{"compound": "LiBiS2", "space_group": "P4/mmm", "system": "(001) in-plane biaxial strain of +2.25%, no out-of-plane cell relaxation", "method": "CHGNet 0.3.0 (machine-learned potential)", "E(ε) − E(0) [meV per atom]": 8.198, "mean in-plane stress (negative in compression) [GPa]": 2.662}
{"compound": "SnSiS4", "space_group": "P2", "method": "MACE-MPA-0 (machine-learned potential)", "lowest optical-branch frequency at the BZ center (negative for an imaginary mode) [cm^-1]": 12.86}
{"compound": "C", "space_group": "Ia-3", "system": "-2.4% (110) biaxial strain", "experiment": "unstrained C (Fd-3m): volume = 5.67 Å³/atom (diffraction)", "method": "PBEsol", "volume [A^3/atom]": 5}
{"compound": "AlB2As3", "space_group": "P-6m2", "system": "under an applied pressure of 8 GPa", "method": "PBE+D3(BJ)", "relative volume change [%]": -11.38}
{"compound": "Ba2ZrSnO6", "space_group": "P4/mmm", "system": "ordered P4/mmm structure with 33% unlike-atom pairs", "method": "PBEsol", "volume [A^3/atom]": 14}
{"compound": "MoCr2Si6", "space_group": "C222", "system": "-0.8% (001) biaxial strain", "method": "PET-OMAD-S+D3(BJ) (machine-learned potential)", "E(ε) − E(0) [meV per atom]": 2.145, "mean in-plane stress (negative in compression) [GPa]": -3.713}
{"compound": "Ba2HfPbO6", "space_group": "P4/mmm", "system": "+3% (001) biaxial strain", "method": "PBE", "lowest optical-branch frequency at the BZ center (negative for an imaginary mode) [cm^-1]": -70.41}
{"compound": "Hf2ZrNbO8", "space_group": "P-4m2", "method": "r2SCAN", "unit-cell parameter a [Å]": 3.568, "lattice constant c [Å]": 10.30, "density [g/cm³]": 8.470, "⟨dNN⟩ [Å]": 2.053, "distance from zirconium to the closest atom in its first coordination shell [Å]": 2.066, "distance from zirconium to the furthest atom in its first coordination sphere [Å]": 2.066}
{"compound": "PbBi2TiO6", "space_group": "R3", "system": "+2% (0001) biaxial strain", "method": "PBEsol", "E(ε) − E(0) [meV per atom]": 6.929, "mean in-plane stress (negative in compression) [GPa]": 3.923}
{"compound": "ZrHfO4", "space_group": "P-4m2", "system": "-2% biaxial strain in the (001) plane", "method": "PBEsol", "lattice strain Δd/d0 of the (001) planes [%]": 0.961}
{"compound": "CsKMgSe2", "space_group": "P-4m2", "system": "using the CsKMgTe2 cell parameters", "method": "GW (G₀W₀@LDA)", "theoretical smallest direct gap [eV]": 2.029}
{"compound": "GeSb2S4", "space_group": "I-4m2", "system": "under an applied pressure of 1 GPa", "method": "PBE", "volume [A^3/atom]": 23}